Simulation summary

[HSE06+D3] SeTe₂ (No. 1), -1% biaxial strain in the (001) plane: frequency of the lowest Γ-point optical mode (negative values denote imaginary frequencies) = 44.52 cm⁻¹
[vdW-DF-cx] NbF4 (I4/mmm), -2% uniaxial strain along [100]: density of states N(E) averaged over approximately EF ± 0.2 eV = 0.692 states/eV per atom, strain energy per atom = 5.097 meV per atom, stress along the uniaxial loading direction (positive for tension) = -6.201 GPa
[HSE06+D3(BJ)] beta-As₂Te₃: mean atomic volume = 25.9 A^3/atom [expt.: As2Te3 (C2/m): volume = 28.45 Å³/atom (diffraction)]
[HSE06 hybrid DFT] B8 BaO, -1.2% uniaxial strain along [1-100]: frequency of the lowest Γ-point optical mode (negative values denote imaginary frequencies) = 77.48 cm⁻¹
[r²SCAN50+SOC] Li₇TaO₆ (No. 146), +2.4% uniaxial strain along [0001]: theoretical VBM–CBM gap = 9.45 eV
[GGA-PBEsol] ordered In₀.₈Al₀.₂P (No. 160) (remark: doubtful): low-frequency dielectric constant = 13.3
[GGA-PBEsol] Ti₃Zn₂In (No. 123): bulk modulus B0 = 118 GPa
[r²SCAN+D3(BJ)] CsRbNa2Se2 (P4mm): low-frequency dielectric constant = 7.7